Sn3Pb2Si3 (#38), under 3 GPa
functional: r²SCAN
theoretical band gap: 0.00 eV

SrThI6 (#148)
functional: GGA-PBEsol
theoretical band gap: 3.15 eV

CdRhF6 (#148)
functional: HISS
theoretical band gap: 3.54 eV

CsRbCdZrO4 (#82)
functional: DSH
theoretical band gap: 6.10 eV

SnSi2 (#119), -1% (001) biaxial strain
functional: GW (G0W0@r²SCAN)
theoretical band gap: 0.79 eV

BaSiF6 (R-3m), +3% uniaxial strain along [0001], other dimensions held
functional: HISS
theoretical band gap: 11.16 eV

Ba2Sr2AsSbBr2 (#10)
functional: r²SCAN+D4
theoretical band gap: 1.22 eV

V4ZnC2S (#187)
functional: HSE06
theoretical band gap: 0.00 eV

Ba3Sc2ZrO9 (#164), +3% (11-20) biaxial strain
functional: rMS-RPBEl
theoretical band gap: 0.00 eV

4H-SiC (P63mc), at 5 GPa
functional: HSE06
theoretical band gap: 3.18 eV
measured: SiC (4H, P63mc) at ambient pressure: band gap 3.26 eV (indirect)

B4AlSb3As2 (#44), uniaxial strain ∥ [001]: +2.25%, transverse dimensions constant
functional: WC
theoretical band gap: 0.00 eV

Pd5GeSi4 (#123), same cell size and shape as Ru5GeSi4
functional: HSE06
theoretical band gap: 0.00 eV

HfTiNb8 (#65), +3% (010) biaxial strain
functional: HSE06
theoretical band gap: 0.00 eV

In2O3 (Pbcn), -0.75% uniaxial strain along [010]
functional: sX-LDA
theoretical band gap: 2.30 eV
measured: unstrained In2O3 (bixbyite): band gap 2.9 eV (direct, dipole-forbidden)

RbTaOBr4 (C2)
functional: MVS
theoretical band gap: 2.91 eV

ScNbO4 (C2/m)
functional: evGW0@r²SCAN
theoretical band gap: 5.54 eV
measured: ScNbO4 (monoclinic wolframite-type, P2/c): band gap 4.8 eV (powder, UV-vis diffuse reflectance)

Ba4SSe3 (#123), same cell size and shape as Sr4SSe3
functional: r²SCAN
theoretical band gap: 1.99 eV

Mo6RuCo (#200)
functional: HISS
theoretical band gap: 0.00 eV

Au2SiSb (R3m)
functional: GGA-PBEsol
theoretical band gap: 0.00 eV

LaMg6In2 (P4/mmm)
functional: PBEsol+SOC
theoretical band gap: 0.00 eV

YPtAs (P-6m2)
functional: HSEsol
theoretical band gap: 0.00 eV

Y2Cu2Sn (#10)
functional: r²SCAN
theoretical band gap: 0.00 eV

Ce2Fe3CoP4 (#21)
functional: PBEsol+SOC
theoretical band gap: 0.00 eV

HgCd5S3Se3 (P3m1)
functional: HSE06
theoretical band gap: 1.21 eV